1. As2O3 (Fdd2): DFT (PBEsol) cell volume per atom 17.7 Å^3/atom [lab value: As2O3 (P21/c): volume = 15.74 Å³/atom (diffraction)]
2. In2AlP2As (P3m1): WC harmonic average of the effective mass of holes over crystal directions 0.106 m0
3. Nb2TiVSe8 (niobium titanium vanadium selenide) (C2/m, #12), +1.5% equibiaxial strain in (001): HSEsol largest on-site spin moment 2.073 μB
4. AlAs2Ga2Sb (Pm, #6): DFT (PBE) Debye temperature (elastic) 305.2 K
5. Hf3SSe5 (R3, #146), (0001) plane strained biaxially by +1%, remaining dimensions unchanged: rev-vdW-DF2 CBM effective mass 0.49 m0
6. Th2SbPTe2 (P-4m2): SevenNet-0 (machine-learned potential) (remark: without LO-TO splitting) ω_max(Γ) 211 cm^-1
7. BiSb3Te6 (R3m, #160), +4.5% equibiaxial strain in (010): r2SCAN+D4 (remark: doubtful: so small a gap may close between the k-points) theoretical band gap 0.06 eV [lab value: unstrained BiSb3Te6 (alloy, R-3m): band gap = 0.17 eV (FTIR absorption edge)]
8. zinc-blende niobium nitride: DFT (PBEsol) ρ 6.756 g/cm³, average nearest-neighbour interatomic distance 2.044 Å, lattice parameter a 4.719 Å, shortest interatomic distance involving Nb 2.044 Å [lab value: NbN (phase not stated): density = 8.4 g/cm³ (298 K)]